Simulation summary

Hf3Mo4N7 (space group C2/m), on the lattice of Hf3V4N7; LDA; calculated band gap: 0.00 eV
C₂H₆Zn (space group P2₁/c), at 8 GPa; HSE06+D3; calculated band gap: 4.93 eV
Ti₅TaSb₂ (space group P4̄m2), +2% uniaxial strain along [001]; AM05; calculated band gap: 0.00 eV
InAl₃SbAs₃ (space group Pmm2); GW (G₀W₀@HSE06); calculated band gap: 1.79 eV
germanium carbide (space group P6₃/mmc), -3.6% uniaxial strain along [0001], other dimensions held; evGW0@r2SCAN; calculated band gap: 0.55 eV
AuCu₂Al₃ (space group P4/mmm); HSEsol; calculated band gap: 0.00 eV
HgBrI (space group Cmc21), at 4 GPa; r²SCAN; calculated band gap: 1.43 eV [experiment: HgBrI (alloy, Cmc21) at ambient pressure: band gap = 2.7 eV (approximate absorption edge from UV-vis diffuse reflectance)]
Ba₂RhZnSe₆ (space group Fm3̄m); PBEsol+DMFT; calculated band gap: 0.00 eV